We ran optB88-vdW on the titanium molybdenum telluride TiMoTe4 (P-6m2) and found that its average DOS within approximately ±0.4 eV of the Fermi level is 0.400 states/eV per atom.
We ran DFT (PBE) on a neutral C antisite on the N site (C_{N}) (site 2 of 2) in TiHf2CN2 (Imm2) (30 atoms per supercell) and found that its average DOS within approximately ±0.4 eV of the Fermi level is 0.294 states/eV per atom.
We ran DFT (PBE) on ordered Sn0.375Si0.5Ge0.125 (R3) and found that its average DOS within approximately ±0.4 eV of the Fermi level is 0.306 states/eV per atom and its alloy formation enthalpy from the R3 parent compounds Sn3Ge5 and Sn3Si5 is 11.56 meV per atom.
When CsCl-type MgLa is calculated with DFT (PBE), the average DOS within approximately ±0.4 eV of the Fermi level is 1.053 states/eV per atom, the Voigt–Reuss–Hill shear modulus is 21.08 GPa, the modulus of elasticity (Hill average) is 52.43 GPa, the C11 is 46.43 GPa, the C12 is 27.91 GPa and the C44 is 36.21 GPa.
When a neutral vacancy on the Ir sublattice (V_{Ir}) in IrPt7 intermetallic (Cmmm) (32 atoms per supercell) is calculated with DFT (PBEsol), the average DOS within approximately ±0.4 eV of the Fermi level is 1.439 states/eV per atom.
We ran DFT (PBE) on a neutral vacancy on the Mo sublattice (V_{Mo}) (site 1 of 2) in ordered W0.25Mo0.75N (P-6m2) (32 atoms per supercell) and found that its average DOS within approximately ±0.4 eV of the Fermi level is 0.397 states/eV per atom.
We ran DFT (PBE) on a N dopant on an O site (N_{O}) in CuO (copper monoxide) (P42/mmc) (6.25% N substitution) and found that its average DOS within approximately ±0.4 eV of the Fermi level is 0.543 states/eV per atom.
When the sodium germanide NaGe5 (P-421m) is calculated with LAK, the average DOS within approximately ±0.4 eV of the Fermi level is 0.193 states/eV per atom.
We ran DFT (PBEsol) on a Si dopant on a Be site (Si_{Be}) (6-fold site) in C15b AuBe5 (20% Si substitution) and found that its average DOS within approximately ±0.4 eV of the Fermi level is 0.268 states/eV per atom.
We ran optB88-vdW on a neutral vacancy on the Ta sublattice (V_{Ta}) (site 1 of 3) in Ta3Al5 intermetallic (P4/mmm) (32 atoms per supercell) and found that its average DOS within approximately ±0.4 eV of the Fermi level is 0.505 states/eV per atom.
When a (010)-oriented orthorhombic nickel monogermanide surface (Pnma) (film thickness 7.0 Å) is calculated with DFT (PBE), the average DOS within approximately ±0.4 eV of the Fermi level is 0.555 states/eV per atom.
When the hafnium tantalum niobium nitride Hf2TaNbN4 (P3m1) is calculated with r2SCAN meta-GGA, the average DOS within approximately ±0.4 eV of the Fermi level is 0.242 states/eV per atom.
When a Bi dopant on a Se site (Bi_{Se}) (site 4 of 4) in Zr2SSe2Te (P3m1) (1 out of 12) is calculated with vdW-DF-cx (remark: doubtful), the average DOS within approximately ±0.4 eV of the Fermi level is 0.468 states/eV per atom.
When the molybdenum iron cobalt boride Mo4FeCoB4 (P4/m) is calculated with DFT (PBE), the average DOS within approximately ±0.4 eV of the Fermi level is 0.631 states/eV per atom, the spin polarization ratio near the Fermi energy is -8.49 % and the maximum spin magnetic moment on a single atom is 1.888 μB.
When an Au dopant on an Ag site (Au_{Ag}) in Ca4Ag2PbBi intermetallic (R-3m) (1 out of 8) is calculated with DFT (PBE) (remark: doubtful), the average DOS within approximately ±0.4 eV of the Fermi level is 0.309 states/eV per atom.
We ran r2SCAN meta-GGA on a W dopant on a Hf site (W_{Hf}) in hafnium zirconium titanium nitride HfZrTiN3 (P3m1) (1 out of 4) and found that its average DOS within approximately ±0.4 eV of the Fermi level is 0.362 states/eV per atom.
When Al substituting for Co in Co4HfZrSi4 (P4/mmm) (25% Al) is calculated with r2SCAN meta-GGA, the average DOS within approximately ±0.4 eV of the Fermi level is 0.366 states/eV per atom.
When a Cl dopant on a Te site (Cl_{Te}) in Pt2SSe2Te (P3m1) (25% Cl substitution) is calculated with DFT (PBE), the average DOS within approximately ±0.4 eV of the Fermi level is 0.302 states/eV per atom.
When the lithium iron vanadium oxide LiFeVO4 (Cmcm) is calculated with DFT-LDA (remark: doubtful), the average DOS within approximately ±0.4 eV of the Fermi level is 0.405 states/eV per atom and the spin polarization ratio near the Fermi energy is -99.22 %.
We ran optB88-vdW on Mg3ZnSe4 (Pm-3m) (remark: doubtful) and found that its average DOS within approximately ±0.4 eV of the Fermi level is 0.067 states/eV per atom.
When Nb4C4N (Cm) is calculated with DFT (PBEsol), the average DOS within approximately ±0.4 eV of the Fermi level is 0.319 states/eV per atom and the alloy formation enthalpy from the I4/m parent compounds Nb4N5 and Nb4C5 is -7.338 meV per atom.
We ran rSCAN on a Sb dopant on a Pt site (Sb_{Pt}) in PtSeTe (P3m1) (1 out of 9) (remark: doubtful) and found that its average DOS within approximately ±0.4 eV of the Fermi level is 0.321 states/eV per atom.
We ran DFT (PBEsol) on Al2Ga2N2AsP (P2) (remark: doubtful) and found that its average DOS within approximately ±0.4 eV of the Fermi level is 0.096 states/eV per atom.
We ran PW91 on ordered Sn0.25Si0.75 (P-6m2) (remark: doubtful) and found that its average DOS within approximately ±0.4 eV of the Fermi level is 0.089 states/eV per atom.
We ran WC on SnSi4C3Ge2 (P3m1) and found that its average DOS within approximately ±0.4 eV of the Fermi level is 0.130 states/eV per atom.
When a Sn dopant on an Al site (Sn_{Al}) in RuAl (ruthenium monoaluminide) (R-3m) (biaxial ε∥ = -1.5% on (111), doping level 1/16) is calculated with DFT (PBE), the average DOS within approximately ±0.4 eV of the Fermi level is 0.688 states/eV per atom.
We ran r2SCAN meta-GGA on the indium manganese oxide InMnO3 (P63/mmc) (remark: not the ground state) and found that its average DOS within approximately ±0.4 eV of the Fermi level is 0.096 states/eV per atom, its spin polarization ratio near the Fermi energy is 94.24 % and its maximum spin magnetic moment on a single atom is 3.268 μB. When InMnO3 (P63cm) is measured, the ordered moment is 3.25 μB (for Mn, at 1.5 K, by neutron diffraction, on a powder).
We ran DFT (PBEsol) on pyrite-type rhodium ditelluride and found that its average DOS within approximately ±0.4 eV of the Fermi level is 0.620 states/eV per atom.
When IrPtAg2 intermetallic (Pmm2) is calculated with DFT (PBE) (remark: doubtful), the average DOS within approximately ±0.4 eV of the Fermi level is 0.813 states/eV per atom and the alloy formation enthalpy from the P-6m2 parent compounds IrAg and PtAg is 24.83 meV per atom.
We ran DFT (PBE) on a P dopant on a Ge site (P_{Ge}) (site 1 of 4) in ordered Sn0.2Ge0.8 (C2/m) (6.25% P substitution) and found that its average DOS within approximately ±0.4 eV of the Fermi level is 0.153 states/eV per atom.
When a neutral Mo interstitial in Mo (Im-3m) (32-atom cell) is calculated with r²SCAN+D3(BJ)-ATM, the average DOS within approximately ±0.4 eV of the Fermi level is 0.623 states/eV per atom.
When a neutral Fe antisite on the Al site (Fe_{Al}) in L12 Fe3Al (Pm-3m) (32 atoms per supercell) is calculated with DFT (PBE), the average DOS within approximately ±0.4 eV of the Fermi level is 0.831 states/eV per atom, the spin polarization ratio near the Fermi energy is -25.66 %, the M_tot per cell is 57.37 μB and the maximum spin magnetic moment on a single atom is 2.478 μB.